DFT results

## FeOF [Pmn21]
r²SCAN+U fit to orders results
Curie–Weiss temperature ΘCW from exchange parameters fitted to magnetic orderings: -1204 K

## rhombohedral BiFeO3 [R3c], transition: Néel
r²SCAN+U fit to orders results
Curie–Weiss temperature ΘCW from exchange parameters fitted to magnetic orderings: -913 K
spin-wave bandwidth (total-energy mapping method): 82 meV
magnon velocity from energy mapping: 28.6 km s⁻¹
experiment: highest magnon energy 72.5 meV (at 5 K, by inelastic neutron scattering, on co-aligned single crystals)